DFT results

Crystal; Symmetry; System; Method; Remark; Result; measured
FeNi2; I4/mmm; +2.4% biaxial strain in the (001) plane; SevenNet-0 (machine-learned potential); -; "energy relative to the unstrained structure 3.682 meV per atom; ⟨σ∥⟩ (tension positive) 1.997 GPa"; -
cubic O1 Pb3 Si1; Pm-3m; -; SevenNet-l3i5 (machine-learned potential); -; lowest optical phonon frequency at Γ (imaginary shown as negative) -149.3 cm⁻¹; -
Sn4Se5S3; Cm; Cm order with 50% unlike pairs; r²SCAN+D3(BJ); doubtful: it includes the strain energy of another functional's geometry; E_f -0.50 eV/atom; -
RuPt2Ni; P4/mmm; -1.2% uniaxial strain along [110]; PBEsol; without LO-TO splitting; ω_max(Γ) 225 cm⁻¹; -
orthorhombic B2 Co1 Ni3; Fmm2; +2% axial strain in the [001] direction; PBEsol; -; "maximum distance from Co to its first-shell neighbors 2.673 angstrom; mean ε_trans -0.584 %"; -
tetragonal Bi1 F1 In2; P4/nmm; -; PBEsol; -; volume 24.8 Å^3/atom; -
2H-elemental silver; -; -; PBE; doubtful; lowest optical phonon frequency at Γ (imaginary shown as negative) 65.91 cm⁻¹; -
InGaN2; R-3m; -; r2SCAN; doubtful; static εr 46.8; -
tetragonal ZrSiTe (zirconium silicon telluride); P4/nmm; -; PET-OMAD-S+D3(BJ) (machine-learned potential); without LO-TO splitting; ω_max(Γ) 334 cm⁻¹; -
orthorhombic C1 Ca1 Co1 O4; Ccc2; -; PBE+U; -; net magnetization 0.00 μ_B/atom; -
rhombohedral C3 Hf3 N1 Ti1; R3m; +2% equibiaxial strain in (0001), other strain components zero; SevenNet-0 (machine-learned potential); -; "energy relative to the unstrained structure 16.85 meV per atom; ⟨σ∥⟩ (tension positive) 10.98 GPa"; -
wurtzite zinc(II) sulfide; P6_3mc; (10-10) plane strained biaxially by +1%; HSE06@PBE; -; calculated Eg 3.08 eV; unstrained ZnS (2H, P63mc): band gap 3.91 eV (2 K, gap at Gamma)
trigonal Mg1 S1 Te5 Zn5; P3m1; using the CdZn5STe5 cell parameters; LDA; -; calculated Eg 0.72 eV; -
rhombohedral In1 Li1 O6 Sn2; R3; -; SevenNet-0 (machine-learned potential); -; K0 113 GPa; -
tetragonal C1 K1; I4_1/acd; -; PET-OMAD-S (machine-learned potential); -; "elastic stiffness coefficient c44 5.78 GPa; Hill-averaged Poisson ratio 0.321; longitudinal sound speed in the polycrystalline material 4.271 km s⁻¹; speed of sound (shear waves, polycrystal) 2.192 km s⁻¹; elastic Debye temperature θD 248.3 K"; -
orthorhombic Al1 N3 Sc2; Immm; -; r²SCAN+rVV10; -; volume 10.4 Å^3/atom; -
Hf2TiCN2; P3m1; -0.5% biaxial strain in the (11-20) plane; PBE; -; volume 11.3 Å^3/atom; -
monoclinic In1 O7 Sc1 Si2; C2; -; SevenNet-l3i5 (machine-learned potential); -; K0 153 GPa; -
HfSiO4; I41md; at 15 GPa; r2SCAN; -; electron effective mass m* 1.52 m_e; -
trigonal Pt2 Se6 V1; P-3m1; using the VSn2Se6 cell parameters; rev-vdW-DF2; -; "average nearest-neighbour interatomic distance 2.547 angstrom; mean bond length between the Pt site and its 6 nearest neighbours 2.535 angstrom"; -
Sb2Te3 (antimony tritelluride); -; two-dimensional (2D) nanosheet; PBE; -; EA 4.18 eV; -
rhombohedral C2 Si1 Ti1; R3m; -; PET-OMAD-S (machine-learned potential); without LO-TO splitting; ω_max(Γ) 744 cm⁻¹; -
SiC; Pm; -; PBEsol+SOC; -; N(E) within ~0.2 eV of EF 0.192 states/eV per atom; -
hexagonal As1 Cs2 Se1 Y1; P-6m2; (0001) plane strained biaxially by -1%; LDA; -; out-of-plane strain ε⊥ for the (0001) orientation 0.634 %; -
cubic Al1 B1 Fe3; Pm-3m; -; PBEsol; -; "calculated density 6.332 g/cm3; average nearest-neighbour interatomic distance 2.044 angstrom; cell parameter a 3.776 angstrom; mean bond length between the B site and its 6 nearest neighbours 1.888 angstrom"; -
orthorhombic B2 C2 Co1 Sc3; Imm2; -; PBEsol; -; N(E) within ~0.2 eV of EF 0.646 states/eV per atom; -
WSe2; -; sheet; r2SCAN; -; hole conductivity effective mass (directional harmonic mean) 0.432 m_e; -
trigonal As1 Li2 Mg1 O8 P1 Pb1; P3; -; PBEsol; -; calculated minimum direct energy gap 4.435 eV; -
rhombohedral As4 Ga5 P1; R3m; -; GFN1-xTB (tight binding); -; volume 23.7 Å^3/atom; -
rhombohedral Ga1 In3 O6; R3; +1.5% equibiaxial strain in (0001), other strain components zero; HSE06@PBE; -; calculated minimum direct energy gap 2.811 eV; -
trigonal Ge3 S2 Se1; P-3m1; -; PBEsol; without LO-TO splitting; ω_max(Γ) 252 cm⁻¹; -
tetragonal LuTaO4 (lutetium tantalate); P-4m2; pressure: 20 GPa; PBE; -; "lowest optical phonon frequency at Γ (imaginary shown as negative) -97.65 cm⁻¹; average high-frequency dielectric constant 5.987; direction-averaged n(0) 2.447; optical birefringence (extraordinary minus ordinary) -0.220"; LuTaO4 (M'-type fergusonite, P2/a, P2/c) at ambient pressure: electronic permittivity 4.18 (ceramic, 300 K, infrared reflectivity fit)